BaO8P2Pd [R-3, No. 148], at 300 K by r2SCAN -> grain-interior phonon thermal conductivity parallel to a at 100 nm grain size 4.1 W/m-K, b-axis lattice thermal conductivity of a single 100 nm grain 4.1 W/m-K, lattice thermal conductivity along the c axis within a single 100 nm grain 1.9 W/m-K
Y3MnO6 [Cmc21], at 600 K by r²SCAN+U -> median mean free path Λ of thermal energy carriers 16 nm, median group velocity of heat-carrying phonons 3.4 km s⁻¹, median relaxation time τ of the heat carriers 3.7 ps
cobalt triantimonide skutterudite by r2SCAN (remark: without LO-TO splitting) -> highest phonon wavenumber at q = 0 (without LO–TO splitting) 268 cm^-1; vs measured: highest zone-centre phonon = 275 cm⁻¹ (infrared reflectivity)
Nd4MnOSe6 [P63mc] by r²SCAN and PBEsol+U -> maximum longitudinal piezoelectric stress coefficient 0.50 C/m2, maximum d33 over all directions 7.2 pC/N, highest shear-mode piezoelectric charge coefficient 17.3 pC/N, magnitude of the hydrostatic piezoelectric coefficient dh 2.6 pC/N, largest longitudinal piezoelectric voltage constant 33.8 mV m/N, max. coupling kt² 1.1 %
Ba6Ca2Ir3O18Ru [Cm, No. 8] by r2SCAN -> mean Ba on-site force constant 64 N/m, mean Ca on-site force constant 183 N/m, mean Ru on-site force constant 548 N/m, mean Ir on-site force constant 708 N/m, mean O on-site force constant 170 N/m
Cs2LiO4V [Cmc21, No. 36] by r2SCAN -> refractive index for polarisation parallel to the a-axis 1.724, nb 1.706, n (E ∥ c) 1.720
Pt3Rb2S4 [Fmmm, No. 69], at 600 K by r²SCAN+rVV10 -> lattice thermal conductivity κL in the a direction 1.7 W/m-K, κph ∥ b 1.5 W/m-K, lattice thermal conductivity along [001] 0.31 W/m-K
2H-niobium(IV) sulfide [P63/mmc, No. 194] by r²SCAN+rVV10 -> mean Nb on-site force constant 258 N/m, mean S on-site force constant 160 N/m
BaMn(PO4)F2 [P21/c], at 300 K by r²SCAN+U -> median mean free path Λ of thermal energy carriers 4.4 nm, median group velocity of heat-carrying phonons 2.0 km s⁻¹, median relaxation time τ of the heat carriers 2.5 ps
Ga3Zr5 [P63/mcm, No. 193] by r2SCAN -> phonon free energy at 50 K 27 meV/atom, phonon free energy at 100 K 24 meV/atom, phonon free energy at 200 K 3 meV/atom, phonon free energy at 298 K -28 meV/atom, phonon free energy at 600 K -168 meV/atom, phonon free energy at 1000 K -413 meV/atom
ScSnZn [P63/mmc, No. 194] by r2SCAN -> critical temperature Tc (Coulomb pseudopotential μ* = 0.10) 0.00 K, critical temperature Tc (Coulomb pseudopotential μ* = 0.16) 0.00 K
C4H12BKO12Sr [P1, No. 1] by r²SCAN and r²SCAN+rVV10 -> static dielectric constant 5.4